DFT results

Within HSE06 hybrid DFT, chalcopyrite AgAlS2 is found to have a theoretical minimum direct band gap of 3.20 eV. When it is measured, the band gap is 3.13 eV (single crystal, room-temperature gap).
orthorhombic sodium indium iodide NaInI4 (space group Pmn2_1) was studied in HSE06 hybrid DFT, where its theoretical minimum direct band gap equals 3.16 eV.
hexagonal BaBr2 was studied in HSE06 hybrid DFT, where its theoretical minimum direct band gap equals 4.93 eV.
Within HSE06 hybrid DFT, monoclinic C1 Ca1 O3 (space group P2_1) is found to have a theoretical minimum direct band gap of 7.03 eV.
Within HSE06 hybrid DFT, orthorhombic rubidium phosphide Rb2P3 (space group Fddd) is found to have a theoretical minimum direct band gap of 1.73 eV.
Within r2SCAN+rVV10, tetragonal rubidium hafnium palladium arsenide Rb2HfPdAs2 (space group P-4m2) is found to have a theoretical minimum direct band gap of 0.21 eV.
Within r2SCAN+rVV10, monoclinic Cl2 Co1 Se1 Te1 (space group Cm) is found to have a theoretical minimum direct band gap of 0.31 eV.
Within HSE06 hybrid DFT, BaUO2Br6 (space group P1) is found to have a theoretical minimum direct band gap of 2.84 eV.
Within HSE06 hybrid DFT, tetragonal Ba4 F4 S4 Sn1 (space group I-42m) is found to have a theoretical minimum direct band gap of 3.79 eV.
tetragonal rubidium iron zinc arsenide RbFeZnAs2 (space group I-4m2) was studied in HSE06 hybrid DFT, where its theoretical minimum direct band gap equals 1.10 eV and its density ρ equals 4.83 g cm⁻³.
monoclinic Ga2 Ge2 O8 Sr1 (space group P2_1/c) was studied in r2SCAN meta-GGA, where its theoretical minimum direct band gap equals 3.94 eV.
orthorhombic lithium aluminum bromide LiAlBr4 (space group Cmcm) was studied in DFT-LDA, where its theoretical minimum direct band gap equals 3.74 eV.
orthorhombic Ge1 Os1 S1 (space group Pmn2_1) was studied in r2SCAN meta-GGA, where its theoretical minimum direct band gap equals 0.94 eV.
Within HSE06 hybrid DFT, BaSrBiTaO6 (space group P21) is found to have a theoretical minimum direct band gap of 4.05 eV, a theoretical band gap with SOC of 3.50 eV, a density ρ of 7.69 g cm⁻³ and an energy relative to the most stable decomposition products of 35 meV atom⁻¹.
SrTa2V2O11 (space group Cm) was studied in HSE06 hybrid DFT, where its theoretical minimum direct band gap equals 4.22 eV.
Within HSE06 hybrid DFT, cubic Ba3 Cl3 P1 (space group Pm-3m) is found to have a theoretical minimum direct band gap of 1.69 eV.
Within HSE06+D3, monoclinic ordered ZrSe1.5S0.5 (space group Pm) is found to have a theoretical minimum direct band gap of 0.99 eV, a density ρ of 5.37 g cm⁻³ and an energy relative to the most stable decomposition products of 2 meV atom⁻¹.
wurtzite InN (space group P6_3mc) was studied in r2SCAN+rVV10, where its theoretical minimum direct band gap equals 0.06 eV. In the lab, InN (P63mc) shows a band gap of 0.67 eV (wurtzite, 300 K).
Within HSE06 hybrid DFT, monoclinic sodium lutetium fluoride Na3LuF6 (space group Cm) is found to have a theoretical minimum direct band gap of 8.69 eV.
Within HSE06 hybrid DFT, trigonal sodium silver magnesium telluride NaAgMgTe2 (space group P3m1) is found to have a theoretical minimum direct band gap of 1.72 eV.
LiC5O4N2H3·H2O (space group P1) was studied in HSE06+D3, where its theoretical minimum direct band gap equals 4.27 eV, its density ρ equals 1.75 g cm⁻³ and its energy relative to the most stable decomposition products equals 91 meV atom⁻¹.
Within LAK, Na2Ca3AuSb3 (space group Amm2) is found to have a theoretical minimum direct band gap of 0.83 eV.
orthorhombic Bi1 O6 P1 Zn2 (space group Pnma) was studied in HSE06 hybrid DFT, where its theoretical minimum direct band gap equals 4.68 eV and its theoretical band gap with SOC equals 4.22 eV.
monoclinic lithium beryllium iodide Li3Be2I7 (space group C2) was studied in HSE06 hybrid DFT, where its theoretical minimum direct band gap equals 4.93 eV and its theoretical band gap with SOC equals 4.49 eV.
monoclinic H4 La1 N1 O8 S2 (space group P2_1/m) was studied in HSE06 hybrid DFT, where its theoretical minimum direct band gap equals 7.62 eV.
ZrSn (space group F-43m) was studied in HSE06 hybrid DFT, where its theoretical minimum direct band gap equals 0.64 eV and its density ρ equals 4.90 g cm⁻³.
Within HSE06 hybrid DFT, ZnPt(CN)4 (space group P42/mcm) is found to have a theoretical minimum direct band gap of 5.59 eV.
Within HSE06 hybrid DFT, hexagonal B1 N1 (space group P6_3/mmc) is found to have a theoretical minimum direct band gap of 6.12 eV and a density ρ of 1.90 g cm⁻³. Measurements on it find a density of 2.27 g/cm³ (hexagonal, theoretical density). Measurements on B1 N1 (hexagonal (layered), P63/mmc) find a smallest direct gap of 6.42 eV (film, 300 K, photocurrent excitation spectroscopy).
cubic tantalum ruthenium arsenide TaRuAs (space group F-43m) was studied in HSE06 hybrid DFT, where its theoretical minimum direct band gap equals 1.76 eV.
K2NiF4-type Ba2SnO4 was studied in HSE06 hybrid DFT, where its theoretical minimum direct band gap equals 4.81 eV, its theoretical band gap with SOC equals 4.45 eV, its density ρ equals 6.64 g cm⁻³ and its energy relative to the most stable decomposition products equals -31 meV atom⁻¹. Experimentally, Ba2SnO4 (I4/mmm) has a density of 6.4 g/cm³ (nanostructure, experimental, nanocrystalline powder, hydrostatic in toluene).
monoclinic F3 Nb1 O1 (space group Cm) was studied in HSE06 hybrid DFT, where its theoretical minimum direct band gap equals 5.68 eV.
Within HSE06 hybrid DFT, orthorhombic O5 Po2 Rb2 (space group Imm2) is found to have a theoretical minimum direct band gap of 0.96 eV.